Simulation summary

monoclinic chromic chloride by r²SCAN+U -> calculated E_gap 2.61 eV; vs experiment: optical gap 3.1 eV (monoclinic layered, optical transmission)
NaClO4 (I41/a) by HSE06 -> calculated E_gap 7.47 eV